formula; space group; case; lab value; functional; remark; result
LaScNb2O8; I-4; +3% uniaxial strain along [001]; -; DFT-PBE; doubtful; effective mass of electrons 2.08 m0
Ge2ZrSnO6; R3m; -; -; DFT-PBEsol; -; "unit-cell parameter a 5.735 Å; cell length c 14.60 Å; crystal density 5.404 g/cc; mean NN distance 2.003 Å; minimum first-shell coordination distance d_min of O 1.996 Å; largest O–ligand distance in the first coordination shell 2.187 Å"
rutile vanadium dioxide; P42/mnm; -; VO2 (monoclinic M1, P21/c): bulk modulus 194 GPa (single crystal, 300 K, single-crystal XRD equation of state); DFT-PBEsol; -; bulk modulus 248 GPa
orthorhombic perovskite TiFeO3; -; -; TiFeO3 (R-3): volume 10.53 Å³/atom (diffraction); DFT-PBEsol; -; cell volume per atom 9.8 Å³/atom
InHF2; P4/mmm; -1.6% biaxial strain in the (001) plane; -; DFT-PBEsol; -; effective mass of electrons 0.29 m0
ScGaAl2N4; Cm; +2.4% biaxial strain in the (010) plane; -; DFT-PBE; -; "unit-cell parameter a 12.14 Å; lattice constant b 3.197 Å; cell length c 5.754 Å; crystal density 3.793 g/cc; mean NN distance 1.957 Å; minimum first-shell coordination distance d_min of Ga 1.970 Å"
TiSi; F-43m; at 12 GPa; -; RPBE; -; cell volume per atom 21.3 Å³/atom
In2GaAlO6; R3; -; -; DFT-PBEsol; doubtful; hole effective mass mh* harmonically averaged over directions 1.874 m0
B2 MnPd; Pm-3m; +1% biaxial strain in the (001) plane; -; DFT-PBEsol; -; magnetic moment 0.00 μB/atom
Li4VF8; P2; -; -; DFT (r2SCAN); -; magnetic moment 0.08 μB/atom
TaWMoP3; R3; -; -; AM05; doubtful: it includes the strain energy of another functional's geometry; formation energy from the elements -0.74 eV/atom
CrFeHgZn; P4mm; at 2 GPa; -; DFT-PBE; not the ground state; magnetic moment 1.42 μB/atom
Li2TaAsO6; R3; on the lattice of Li2TaNbO6; -; vdW-DF; -; effective mass of electrons 0.64 m0
trirutile cobalt tantalate; -; +1.5% uniaxial strain along [100]; -; DFT-PBEsol; -; magnetic moment 0.33 μB/atom
B8 aluminum arsenide; -; -; AlAs (F-43m): volume 22.67 Å³/atom (diffraction); DFT (r2SCAN); -; cell volume per atom 18.1 Å³/atom
Ag2TaNbO6; R3; -; -; MACE-MPA-0 (machine-learned potential); -; lowest optical phonon frequency at Γ (imaginary shown as negative) 60.55 cm⁻¹
PtTe2; -; sheet; -; PET-OMAD-S (machine-learned potential); -; lowest optical phonon frequency at Γ (imaginary shown as negative) 129.9 cm⁻¹
Sn2GeC; P-4m2; -1% biaxial strain in the (001) plane; -; rSCAN; doubtful; electronic density of states near the Fermi level (within about 0.2 eV) 0.106 states/eV per atom
CuCdInO3; P3m1; at 5 GPa; -; DFT (r2SCAN); -; "unit-cell parameter a 3.278 Å; cell length c 7.668 Å; crystal density 7.883 g/cc; mean NN distance 2.187 Å; minimum first-shell coordination distance d_min of O 2.122 Å; largest O–ligand distance in the first coordination shell 2.464 Å"
B2 NiAl; Pm-3m; -; shear modulus 76 GPa, Young's modulus 206 GPa (B2), C11 211.5 GPa (single crystal), C12 135.4 GPa (single crystal), C44 116 GPa; DFT-PBEsol; -; "electronic density of states near the Fermi level (within about 0.2 eV) 0.414 states/eV per atom; isotropic shear modulus μ (Hill approximation) 78.18 GPa; isotropic Young's modulus in the Voigt–Reuss–Hill (VRH) scheme 204.1 GPa; C11 223.9 GPa; C12 149.7 GPa; C44 128.1 GPa"
Fe2NiPdB4; Pm; -; -; DFT-PBEsol; -; theoretical electronic band gap 0.00 eV
fcc palladium; -; -2% biaxial strain in the (001) plane; unstrained Pd (Fm-3m): volume 14.75 Å³/atom (diffraction); GFN1-xTB (tight binding); -; cell volume per atom 15.8 Å³/atom
WS3; P4/ncc; -; -; DFT (r2SCAN); -; effective mass of electrons 0.68 m0
MnFeGe4; I422; -1% biaxial strain in the (100) plane; -; DFT-PBEsol; -; magnetic moment 0.39 μB/atom
LaYS3; P3m1; +1% uniaxial strain along [11-20], other dimensions held; unstrained LaYS3 (P21/m): band gap 2.0 eV (at an unstated temperature); HSE06@PBE; -; theoretical direct gap Eg,dir 3.139 eV
delta-tungsten mononitride; P-6m2; -1.2% biaxial strain in the (0001) plane; unstrained WN (P-6m2): volume 10.23 Å³/atom (diffraction); DFT (r2SCAN); -; cell volume per atom 10.1 Å³/atom
GeSi11; Cm; -; -; GFN1-xTB (tight binding); -; cell volume per atom 22.2 Å³/atom
PbTiO4; Cmmm; -1.2% biaxial strain in the (001) plane; -; hybrid DFT (HSE06); -; theoretical direct gap Eg,dir 2.540 eV
AgLiClBr; P3m1; +2% biaxial strain in the (10-10) plane; -; DFT-PBE; -; cell volume per atom 26.8 Å³/atom
PbSi5C5Sn; P3m1; at 1 GPa; -; rev-vdW-DF2; -; "unit-cell parameter a 3.116 Å; cell length c 19.29 Å; crystal density 5.389 g/cc; mean NN distance 2.004 Å; minimum first-shell coordination distance d_min of Pb 2.796 Å; largest Pb–ligand distance in the first coordination shell 3.116 Å"
Zn4SnSiO8; I-4; -; -; DFT (r2SCAN); -; formation energy from the elements -1.91 eV/atom
ordered Ge0.25Si0.75O2; P-4m2; -; -; SevenNet-0 (machine-learned potential); -; cell volume per atom 18.2 Å³/atom